Calculated properties

wurtzite InAs (P63mc), -4.5% biaxial strain in the (0001) plane
functional: DFT (r2SCAN)
volume per atom: 26.7 Å^3/atom
measured: unstrained InAs (F-43m): volume 27.79 Å³/atom (diffraction)

Sc3Pd2Cu (P4/mmm)
functional: r2SCAN+rVV10
calculated bandgap energy: 0.00 eV

YInGaAlN4 (Pm)
functional: DFT (r2SCAN)
volume per atom: 13.5 Å^3/atom

BaCdO2 (R-3m)
functional: hybrid DFT (HSE06)
calculated E_g^dir: 3.637 eV

NaAuS2 (P4/mbm)
functional: DFT-PBEsol
ΔE_f: -0.49 eV atom⁻¹

CsRbS2 (Pmc21)
functional: DFT (r2SCAN)
volume per atom: 33.0 Å^3/atom

Ta2WB6 (R-3m)
functional: hybrid DFT (HSE06)
ΔE_f: -0.49 eV atom⁻¹

SbSO (I4/mmm)
functional: SevenNet-0 (machine-learned potential)
volume per atom: 17.6 Å^3/atom

wurtzite boron monophosphide, (0001) biaxial strain, ε = -1%
functional: PBEsol on HSE06 bands+SOC
remark: doubtful
isotropically averaged electron mobility μ_e at 300 K: 3619 cm2/V·s
directionally averaged electron mobility in the plane of the applied strain at T = 300 K: 2895 cm2/V·s
electron mobility μ_e normal to the strain plane at 300 K: 5068 cm2/V·s
directionally averaged hole mobility at 300 K: 2007 cm2/V·s
μ_p (∥ strained plane, avg., 300 K): 2176 cm2/V·s
measured: unstrained BP (F-43m): electron mobility 120 cm²/(V s) (300 K, drift mobility, purest material); unstrained BP (sphalerite, F-43m): hole mobility 70 cm²/(V s) (300 K, low-temperature form)

Ru5NiAl6 (P4/mmm)
functional: DFT (LDA)
calculated bandgap energy: 0.00 eV

Li3OI (Pm-3m)
functional: DFT-PBEsol
mass density: 3.935 g cm⁻³
average nearest-neighbor distance: 2.222 angstrom
a: 4.103 angstrom
mean distance d_avg of the 2 nearest atoms from the Li site: 2.052 angstrom

Ba2MgZnAl (Cm)
functional: hybrid DFT (HSE06)
calculated bandgap energy: 0.00 eV

Co2PdSn4 (R-3m)
functional: r2SCAN+SOC
near-Fermi-level density of states (DOS, window half-width ≈ 0.2 eV): 0.572 states/eV per atom

FrCs2I3F6 (C2/m)
functional: DFT (r2SCAN)
electron effective mass m*: 0.97 m_e

PbGe2SeTe2 (P3m1)
functional: DFT (LDA)
bulk elastic modulus: 44 GPa

Ta2NbC2Si (I4mm)
functional: DFT-PBEsol
near-Fermi-level density of states (DOS, window half-width ≈ 0.2 eV): 0.260 states/eV per atom
isotropic shear modulus μ (Hill approximation): 105.4 GPa
VRH-averaged elastic modulus E: 270.8 GPa
single-crystal elastic constant C11: 420.3 GPa
single-crystal elastic constant C12: 192.3 GPa
single-crystal elastic constant C13: 93.41 GPa

aurous cyanide (AuCN) (R3m)
functional: QSGW
calculated E_g^dir: 6.676 eV

Cs2NaInH6 (Fm-3m), P = 3 GPa
functional: OFR2
volume per atom: 15.2 Å^3/atom

ordered AgAlTe0.5S1.5 (C2)
functional: HSE12s
calculated bandgap energy: 2.68 eV

GeBiTe3 (R-3), +4.5% uniaxial strain along [1-100], other dimensions held
functional: DFT (LDA)
calculated bandgap energy: 0.16 eV

LiBSe2 (I-42d), P = 1.5 GPa
functional: r2SCAN0
calculated E_g^dir: 3.633 eV

Ni2GeO6 (C2/m)
functional: r2SCAN+rVV10
volume per atom: 10.0 Å^3/atom

MgCdZnSe2S (P1)
functional: r2SCAN+D3(BJ)
hole conductivity effective mass (directional harmonic mean): 0.412 m_e

Cd5Sn3Se8 (R-3m)
functional: r2SCAN+SOC
remark: doubtful: it includes the strain energy of another functional's geometry
ΔE_f: -0.55 eV atom⁻¹

ordered In0.25Ga0.75P0.5Sb0.5 (P-4m2), (001) biaxial strain, ε = -3%
functional: DFT-PBEsol
remark: without LO-TO splitting
maximum zone-center phonon frequency (no LO-TO splitting): 337 1/cm

YRuAl (P-62m)
functional: PET-OMAD-S (machine-learned potential)
remark: without LO-TO splitting
maximum zone-center phonon frequency (no LO-TO splitting): 335 1/cm

In2C3N6 (R32)
functional: DFT-PBEsol
ΔE_f: 0.09 eV atom⁻¹

MAX-phase niobium gallium carbide, (10-10) biaxial strain, ε = +1.6%
functional: DFT-PBEsol
lowest zone-centre optic mode frequency (negative when imaginary): 78.32 1/cm

PdAgSn4 (P4/mmm)
functional: mBEEF
volume per atom: 23.6 Å^3/atom

NbTaV (Imma)
functional: DFT (r2SCAN)
ΔE_f: 0.06 eV atom⁻¹

Mn3Zn2Al (Cmmm)
functional: hybrid DFT (HSE06)
lowest zone-centre optic mode frequency (negative when imaginary): 126.5 1/cm

LiAuO2 (C2/m)
functional: DFT (LDA)
remark: doubtful: it includes the strain energy of another functional's geometry
ΔE_f: -1.09 eV atom⁻¹